Computed values

Formula, Space group, System, experimental value, Method, Remark, Result
SnHfPb2O6, "R3, rhombohedral", -, -, HSE06+BSE, -, lowest direct exciton binding energy 0.604 eV; photon energy of the first optically allowed exciton resonance 3.890 eV; index of refraction n at a wavelength of 589 nm accounting for electron-hole attraction 2.257
WC-type RuB, -, -, -, r²SCAN, -, electron-phonon resistivity at 300 K 7 μΩ cm
ZnBaOS, "P6_3mc, hexagonal", -, ZnBaOS (orthorhombic): band gap = 3.9 eV, r²SCAN, -, calculated band gap 2.9 eV
Cs2KRbCa4Sb4, I4mm, "-1.5% uniaxial strain along [100], other dimensions held", -, r2SCANh, -, calculated minimum direct band gap 2.425 eV
Pd3O8, "R-3, rhombohedral", -, -, SevenNet-l3i5 (machine-learned potential), -, wavenumber of the lowest-lying optical phonon at the Brillouin zone centre (negative if imaginary) 121.4 1/cm
Mo2Ta3Nb4, "P-3m1, trigonal", -, -, HISS+SOC, -, calculated band gap 0.0 eV
ordered Ge0.375Si0.625, "I-42m, tetragonal", -, -, LDA, doubtful: it includes the strain energy of another functional's geometry, ΔEf 0.0 eV per atom
ordered Cs0.5K0.5BeBr3, "Cm, monoclinic", "under biaxial strain of +1.5% in the (100) plane, other dimensions fixed", -, SevenNet-l3i5 (machine-learned potential), -, total energy per atom referenced to zero strain 1.094 meV per atom; direction-averaged in-plane stress σip (positive for tension) 0.318 GPa
IrLaSr, "P3m1, trigonal", -, -, r²SCAN, -, mean atomic volume 36 Å³/atom
Ti2InTlO7, "C2, monoclinic", -, -, PBEsol, -, mean atomic volume 14 Å³/atom
AgCsO2, "C2/c, monoclinic", -, -, SevenNet-l3i5 (machine-learned potential), -, ΔEf -0.7 eV per atom
ordered Mo0.5W0.5SiC2, "P3m1, trigonal", -, -, HSE06, -, electronic DOS in a window of about ±0.2 eV centered on the Fermi energy 0.262 states/eV per atom
SnAg2BaS2Se2, "C2, monoclinic", under biaxial strain of +2% in the (001) plane, -, HSE06, without LO-TO splitting, ω_max(Γ) 346 1/cm
SiC, "Cmmm, orthorhombic", -, -, PET-MAD-S 1.6+D3(BJ) (machine-learned potential), -, wavenumber of the lowest-lying optical phonon at the Brillouin zone centre (negative if imaginary) 279.8 1/cm
Ru2Al3, I4/mmm, +1% uniaxial strain along [100], -, PET-OMat-S (machine-learned potential), without LO-TO splitting, ω_max(Γ) 387 1/cm
VCrTi2Ta2C6, C2, -, -, PET-OMat-S (machine-learned potential), -, ΔEf -0.6 eV per atom
Al3InAs4, P-43m, at 3 GPa, -, r²SCAN, -, static dielectric constant κ 11
ordered Hf0.5Zr0.5TaGe, "I4mm, tetragonal", uniaxial strain ∥ [110]: +1%, -, HSE06, -, calculated band gap 0.0 eV
RhFeBaP2, "I-4m2, tetragonal", -, -, HSE06, -, electronic DOS in a window of about ±0.2 eV centered on the Fermi energy 0.251 states/eV per atom
Pb4GeSn3, P2, -, -, r²SCAN, without LO-TO splitting, ω_max(Γ) 188 1/cm
RhAg2RbF6, "R-3, rhombohedral", -, -, rVV10, doubtful, direction-averaged hole mass mh (harmonic mean) 8.268 m₀
TaHfK2O6, "Fm-3m, cubic", -, -, MS2, -, electronic DOS in a window of about ±0.2 eV centered on the Fermi energy 0.509 states/eV per atom
Sn2ZrSe6, "C2/m, monoclinic", -, -, HISS, -, calculated minimum direct band gap 1.343 eV
alpha-PbO2-type GeO2, Pbcn, -, GeO2 (P42/mnm): volume = 9.20 Å³/atom (diffraction), SG4, -, mean atomic volume 9 Å³/atom